Calculated properties

ordered Si₀.₅Ge₀.₃₇₅Sn₀.₁₂₅ (P3m1), neutral silicon-site vacancy (next to 1 Ge and 3 Sn), 32-atom cell
functional: DFT-PBE
density of states within about 0.4 eV of the Fermi level: 0.172 states/eV per atom

ordered W₀.₅Mo₀.₅ (Cmmm), (010)-oriented surface, 13.5 Å film
functional: DFT-PBE
mean distance to the nearest neighbour: 2.693 Å
distance between the film's outermost nuclei: 11.05 Å
shortest distance between two atoms: 2.661 Å

HfN₃TiZr (P3m1), bismuth substitutional on hafnium, 1 in 4
functional: DFT-r2SCAN
lattice constant a: 3.211 Å
lattice constant c: 7.732 Å
mean distance from the doped site to its 6 nearest neighbours: 2.378 Å
change in volume per atom: 3.900 %

Bi₃SbTe₆ (Cm), sheet, 1 layer
functional: DFT (LDA)
ionization potential: 5.26 eV

HfTe5 (Cmcm)
functional: r2SCAN+D3(BJ)
lattice constant a: 3.996 Å
lattice constant b: 14.71 Å
lattice constant c: 13.69 Å
measured: a = 3.971, b = 14.499, c = 13.729 Å (295 K, powder diffraction, on the paper's own axes)

Cl₃K₂Na (P-3m1), lead substitutional on sodium, 1 in 4
functional: DFT-PBE
lattice constant a: 4.463 Å
lattice constant c: 10.46 Å
mean distance from the doped site to its 6 nearest neighbours: 3.132 Å
change in volume per atom: 3.387 %

ordered AlP₀.₈As₀.₂ (Imm2)
functional: DFT-r2SCAN
remark: doubtful
mean electron effective mass: 0.32 electron masses

AlAs₆GaIn₄ (Cm)
functional: RPBE
remark: doubtful: it includes the strain energy of another functional's geometry
energy of mixing from In2GaAs3 and In2AlAs3 in the Imm2 structure: 0.958 meV/atom